crystal  symmetry  case  method  remark  result  measured
Fe2PtAu  P4/mmm  -  SevenNet-l3i5 (machine-learned potential)  -  bulk modulus B0 261 GPa  -
titanium tungsten molybdenum selenide Ti₂WMoSe₈  Imm2  Cd-for-Ti substitution (Cd_Ti), 1 out of 4  MACE-MPA-0 (machine-learned potential)  doubtful: it includes the strain energy of another functional's geometry  substitutional energy 3.56 eV  -
iridium germanide IrGe₄  P3₁21  -  SCAN  -  D(E) averaged from about 0.4 eV below to about 0.4 eV above EF 0.218 states/eV per atom  -
BiSb₃S₃Te₃  Pm  2D form, 1-layer  LDA  -  calculated bandgap 0.78 eV  -
intermetallic MgScCu₂Ga₂  P3̄m1  (112̄0)-oriented surface, 10.6 Å thick film  HSE06  -  work function Φ 4.17 eV  -
LaHCl₂  R3m  neutral La interstitial (Laᵢ), 28 atoms per supercell  HISS  -  calculated largest Eg near the Fermi energy 4.612 eV; calculated E_gap (HOMO-LUMO) 0.881 eV; total spin magnetic moment of the cell 3 Bohr magnetons; largest local magnetic moment (spin contribution) 0.468 Bohr magnetons  -
Ta₂C (ditantalum carbide)  P3̄1m  (101̄0)-oriented surface, 7.8 Å thick film  HSE06  doubtful: it includes the strain energy of another functional's geometry  surface formation energy 3.61 J/m²  -
Y₃AsS₂  P3̄m1  (112̄0)-oriented surface, 9.8 Å thick film  r²SCAN+SOC  -  D(E) averaged from about 0.2 eV below to about 0.2 eV above EF 0.543 states/eV per atom  -
hafnium tantalum carbide HfTa₂C₂  Immm  neutral Ta-on-Hf antisite defect (Ta_Hf), 35-atom cell, chemical potentials of the pure elements  PET-OMat-S (machine-learned potential)  -  energy of formation 0.64 eV  -
B2 VRu  Pm3̄m  Lu-for-vanadium substitution (Lu_V), 12.5% Lu doping  PBEsol+SOC  -  D(E) averaged from about 0.4 eV below to about 0.4 eV above EF 1.278 states/eV per atom; max. abs. orbital moment on a single atom 0.008 Bohr magnetons  -
NaReO₄ (sodium rhenate(VII))  I4₁/a  (101)-oriented surface, 9.8 Å thick film  HSE06@PBE  -  calculated bandgap 5.43 eV  -
intermetallic BaCa₆  R3̄  (101̄0)-oriented surface, 14.2 Å thick film  vdW-DF2  -  D(E) averaged from about 0.2 eV below to about 0.2 eV above EF 1.219 states/eV per atom  -
barium gold silicide BaAu₃Si  P4/nmm  -  r²SCAN+D3(BJ)  -  D(E) averaged from about 0.4 eV below to about 0.4 eV above EF 0.405 states/eV per atom  -
ThBrCl  P2₁/m  -  PET-MAD-S 1.6 (machine-learned potential)  doubtful: it includes the strain energy of another functional's geometry  formation energy -1.98 eV per atom  -
intermetallic ScPdCu  Cmcm  (100)-oriented surface, 6.4 Å thick film  PBEsol  -  D(E) averaged from about 0.2 eV below to about 0.2 eV above EF 0.549 states/eV per atom  -
CoCu3Al4  P4/mmm  (110) surface, 8.2 Å film  r²SCAN+rVV10  -  calculated bandgap 0.00 eV  -
BaPt2In  P63/mmc  (11-20) surface, 11.6 Å film  optPBE-vdW  -  work function Φ 3.44 eV  -
ZrTaC2  P3m1  neutral Zr-on-Ta antisite (site 1 of 3), 36-atom cell  r2SCAN  -  average outward movement of the atoms coordinating the defect site 0.048 angstrom; largest host-atom relaxation distance 0.053 angstrom  -
scandium cobalt gallium germanide Sc₈Co₆GaGe  I4/mmm  -  PBEsol  -  D(E) averaged from about 0.4 eV below to about 0.4 eV above EF 0.557 states/eV per atom; near-EF spin polarization 9.32 %; largest local magnetic moment (spin contribution) 0.470 Bohr magnetons; mixing energy relative to Sc₄Co₃Ga and Sc₄Co₃Ge in the P4/mmm structure -4.212 meV per atom  -
L12 PtNi3  Pm-3m  Re substituting for Pt, 1 in 8  r²SCAN+rVV10  -  D(E) averaged from about 0.4 eV below to about 0.4 eV above EF 1.192 states/eV per atom; near-EF spin polarization -54.07 %; total spin magnetic moment of the cell 19.76 Bohr magnetons; largest local magnetic moment (spin contribution) 0.852 Bohr magnetons  -
intermetallic CaPt₄Au₈  C2/m  Ag-for-Au substitution (Ag_Au) (next to 6 Au and 4 Pt), 1 out of 16  HSE06  -  substitutional energy 0.05 eV  -
intermetallic CaAuIn  Pnma  Pb-for-In substitution (Pb_In), 12.5% Pb doping  HSE06  -  D(E) averaged from about 0.4 eV below to about 0.4 eV above EF 0.373 states/eV per atom  -
Cu3Au-type TaIr₃  -  -  PET-MAD-S 1.6 (machine-learned potential)  -  atomic volume 14.9 Å³ per atom  volume 14.70 Å³/atom (diffraction)
cesium potassium lithium antimonide Cs₃KLi₂Sb₂  Pm  -  PBEsol  -  atomic volume 40.1 Å³ per atom  -